Computed values

formula & space group & system & measured & method & result \\
\hline
Pb5SeTe4 & R-3m & - & - & hybrid DFT (HSE06) & calculated band gap 0.99 eV \\
LaScTa2O8 & Cm & -1.5% biaxial strain in the (001) plane & - & DFT (PBEsol) & calculated band gap 3.52 eV \\
CaAg2GeO4 & I-42m & - & - & DFT (PBEsol) & enthalpy of formation -1.43 eV/atom \\
trigonal Mg3Bi2 & - & - & shear modulus = 13.4 GPa (resonant ultrasound spectroscopy), Young's modulus = 36 GPa (by resonant ultrasound spectroscopy) & DFT (PBEsol) & Hill-averaged shear modulus GH 15.50 GPa; E_VRH 41.22 GPa; C11 64.03 GPa; C12 35.65 GPa; C13 22.68 GPa; C33 72.89 GPa \\